Crystal	Space group	Case	Method	Remark	Result	experimental value
murashkoite (iron(III) phosphide)	-	+2.25% shear, axes [010] and [001]	PW91	doubtful	density of electronic states g(E) within roughly 0.2 eV on either side of the Fermi level 0.284 states/eV per atom	-
AuAg	Pm-3m	-	PET-OMAD-S (machine-learned potential)	-	mean atomic volume 16.9 Å3/atom	-
MnVP₂Br₂	Pm	-	PBEsol	-	density 5.141 g/cm3; mean distance to the closest neighbouring atom 2.321 Å; lattice constant a 5.538 Å; unit-cell edge length b 3.229 Å; c 5.918 Å; lattice parameter β (conventional cell) 90.12 °	-
ordered ZnS₀.₅Se₀.₅	P-4m2	-	r2SCAN	-	structural energy difference relative to the Pmn21 form -3.13 meV per atom	-
ordered Na₀.₅Li₂.₅P	P3m1	-	LDA	-	calculated energy gap 0.83 eV	-
CuAgCl2	P4/mmm	-	PBE	without LO-TO splitting	highest-frequency Γ mode without LO–TO splitting 199 cm⁻¹	-
ordered Sn₀.₂₅Si₀.₇₅	P-4m2	cell parameters taken from GeSi₃	PBEsol	doubtful	density of electronic states g(E) within roughly 0.2 eV on either side of the Fermi level 0.033 states/eV per atom	-
ordered Mg₀.₂Cd₀.₈O	Cm	at 10 gigapascals	PBEsol	-	lattice constant a 11.33 Å; unit-cell edge length b 3.362 Å; c 8.423 Å; density 6.570 g/cm3; mean distance to the closest neighbouring atom 2.044 Å; minimum first-shell coordination distance d_min of Mg 1.913 Å	-
CoSb₃ (cobalt triantimonide)	Im-3	uniaxially strained by +1% along [111]	r2SCAN	-	lattice constant a 9.067 Å; density 7.560 g/cm3; mean distance to the closest neighbouring atom 2.525 Å; minimum first-shell coordination distance d_min of Sb 2.524 Å; maximum first-shell Sb–neighbour separation r_max 2.537 Å; average transverse strain -0.236 %	unstrained CoSb3 (skutterudite, Im-3): a = 9.034 Å (298 K), density 7.64 g/cm³
WReS₄	P-6m2	-	r2SCAN+D3(BJ)	-	formation energy -0.70 eV atom⁻¹	-
face-centered cubic copper	-	uniaxially strained by +2.4% along [111]	PBE	-	density of electronic states g(E) within roughly 0.2 eV on either side of the Fermi level 0.292 states/eV per atom; ⟨v_F⟩ 10.99 10⁵ m/s; E_strain 4.062 meV per atom; uniaxial tensile stress (negative in compression) 4.225 GPa	-
NbW₃S₈	P-6m2	-	PBEsol	-	density of electronic states g(E) within roughly 0.4 eV on either side of the Fermi level 0.186 states/eV per atom	-
Sn2Ge2SSe3	Pm	-	rev-vdW-DF2	-	mean atomic volume 24.9 Å3/atom	-
ordered WTaGe₀.₅Si₃.₅	Pm	-	r2SCAN	-	density of electronic states g(E) within roughly 0.4 eV on either side of the Fermi level 0.227 states/eV per atom	-
SnSi₆C₇	R3m	at 4 gigapascals	GFN1-xTB (tight binding)	-	harmonic average of the effective mass of holes over crystal directions 1.232 m0	-
Sn2Si5C2Ge5	R3m	-2% uniaxial strain along [0001]	PBE	-	mean atomic volume 20.1 Å3/atom	-
Si4C3Ge	Pm	+2% biaxial strain in the (001) plane	PBEsol	-	density of electronic states g(E) within roughly 0.2 eV on either side of the Fermi level 0.125 states/eV per atom; E_strain 9.342 meV per atom; avg. in-plane stress (+ = tension) 6.110 GPa	-
CoNiO₂	P2/m	+2.4% (100) biaxial strain, out-of-plane dimension fixed	AM05	-	magnetic moment 0.00 Bohr magnetons per atom	-
CuAu-I ordered In₀.₅Ga₀.₅As	-	-	r2SCAN	-	frequency of the lowest Γ-point optical mode (negative values denote imaginary frequencies) 62.17 cm⁻¹	-
Ta3Nb3Ga2	Pmm2	-3% uniaxial strain along [100]	PBEsol	-	mean atomic volume 16.6 Å3/atom	-
α-SnCN₂H₅I₃	Amm2	uniaxially strained by +1.5% along [010]	LDA	-	harmonic average of the effective mass of holes over crystal directions 0.048 m0; E_strain 0.119 meV per atom; uniaxial tensile stress (negative in compression) 0.183 GPa	-
BaSrZrSnO₆	F-43m	+0.8% (001) biaxial strain	rigid-ion Morse (force field)	-	mean atomic volume 14.3 Å3/atom	-
wurtzite InSb	P63mc	+2.4% biaxial strain in the (11-20) plane	PET-OMAD-S+D3(BJ) (machine-learned potential)	-	mean atomic volume 34.3 Å3/atom	unstrained InSb (F-43m): volume 34.12 Å³/atom (diffraction)
CdSiNSb	P3m1	uniaxially strained by +1.5% along [1-100]	r2SCAN	without LO-TO splitting	highest-frequency Γ mode without LO–TO splitting 879 cm⁻¹	-
Mo4Co3	R3	at 10 GPa	PBE	doubtful	magnetic moment 0.09 Bohr magnetons per atom	-
ordered W₀.₅Mo₀.₅O₃	Pc	+1.2% shear, axes [001] and [010]	r2SCAN	-	mean distance to the closest neighbouring atom 1.789 Å; minimum first-shell coordination distance d_min of O 1.728 Å; maximum first-shell O–neighbour separation r_max 1.915 Å	-
CdIn₂HfO₆	P-6m2	-	MACE-MPA-0 (machine-learned potential)	-	formation energy -1.95 eV atom⁻¹	-
ordered Mg₀.₄Hg₀.₆Te	Imm2	+2.25% shear, axes [100] and [010]	PBEsol	-	harmonic average of the effective mass of holes over crystal directions 0.096 m0; E_strain 0.413 meV per atom; σ_shear 0.172 GPa	-
Ti2NBr	P-6m2	-	r2SCAN	doubtful: it includes the strain energy of another functional's geometry	formation energy -1.00 eV atom⁻¹	-
FeCoPtNi	Pmmm	uniaxial ε_[010] = +2%, ε_⊥ = 0	PBE	-	magnetic moment 1.40 Bohr magnetons per atom	unstrained FeCoPtNi (alloy, Fm-3m): saturation moment per atom 1.452 μB (50 K, isothermal magnetization)
wurtzite magnesium telluride	-	-	PET-OMat-S (machine-learned potential)	-	elastic stiffness constant C44 10.34 GPa	-
PdGe (palladium monogermanide)	Pmma	-	PBEsol	-	calculated energy gap 0.00 eV	-